Calculated properties

rock-salt YbS (space group Fm-3m)
functional: vdW-DF3-opt2
bulk modulus: 70 GPa
observed: bulk modulus = 72 GPa (powder, high-pressure X-ray diffraction)

B1 LaS
functional: vdW-DF3-opt2
bulk modulus: 87 GPa
observed: bulk modulus = 89 GPa